DFT results

formula	symmetry	case	theory	average volume per atom [A^3/atom]	observed
Ag1 I1 O4	I-42m	+0.5% biaxial strain in the (001) plane	MACE-MPA-0+D3(BJ) (machine-learned potential)	16.3	unstrained Ag1 I1 O4 (I41/a): volume 14.51 Å³/atom (diffraction)